formula; symmetry; case; lab value; functional; mean atomic volume [Å^3/atom]
calcium disilicide; No. 139; -; CaSi2 (P-3m1): volume = 22.25 Å³/atom (diffraction); r²SCAN; 19.9
ordered Ge₀.₅Si₀.₅O₂; No. 20; +1% [001] uniaxial strain; -; GGA-PBEsol; 14.8
NbAs; I41md; +1.2% biaxial strain in the (001) plane; unstrained NbAs (I41md): volume = 17.39 Å³/atom (diffraction); GGA-PBEsol; 17.3
Cd₂GeSiO₆; No. 146; -; -; LDA; 10.7
InGa3N4; P63mc; -; -; PET-OMat-S (machine-learned potential); 12.7
Si2CGe; P-4m2; -; -; GGA-PBEsol; 15.0
Ga2Al2SbAs3; Amm2; +0.75% uniaxial strain along [010]; -; GGA-PBEsol; 24.3
Ta₂V₂GeSi₇; No. 44; -; -; GGA-PBE; 14.2
ordered HgS₀.₅Se₀.₅; No. 156; -; -; GGA-PBE; 28.9
CrFe2F9; P-3m1; -; -; PBE+U; 14.7
RbBa₄Sb₃O; No. 140; -2% isotropic strain within the (001) plane; -; GGA-PBE; 36.9
SbVO4; Cmmm; -; -; GGA-PBEsol; 11.0
LaLuY₂O₆; No. 156; -; -; SevenNet-l3i5 (machine-learned potential); 14.3
cesium tetrachloromercurate; No. 4; +0.8% isotropic strain within the (010) plane; unstrained Cs2HgCl4 (Pnma): volume = 35.14 Å³/atom (diffraction); PET-OMat-S (machine-learned potential); 40.7
Ga₃As₂Sb; No. 156; -; -; MACE-MPA-0 (machine-learned potential); 25.7
CoWP; No. 62; -; -; WC; 12.0
4H-Si; P63/mmc; -; Si (Fd-3m): volume = 20.02 Å³/atom (diffraction); GGA-PBE; 20.4
Heusler AuCuZn₂; No. 225; +2% [111] uniaxial strain; unstrained AuCuZn2 (Fm-3m): volume = 14.38 Å³/atom (diffraction); SevenNet-l3i5 (machine-learned potential); 14.8
MgCdCu2O4; P3m1; -; -; GGA-PBEsol; 12.0
HgZnGaSb2; P2/m; at 4 GPa; -; GGA-PBE; 24.3
MgYAuCd; No. 216; -; -; PET-OMat-S (machine-learned potential); 21.8
Mg₂SnSiN₄; No. 82; +3% isotropic strain within the (001) plane; -; PET-OMAD-S+D3(BJ) (machine-learned potential); 12.1
In₂PCl; No. 187; at 1 gigapascals; -; rev-vdW-DF2; 31.9
Pb₂HfTiO₆; No. 25; +1.6% isotropic strain within the (001) plane; -; MACE-MPA-0 (machine-learned potential); 14.1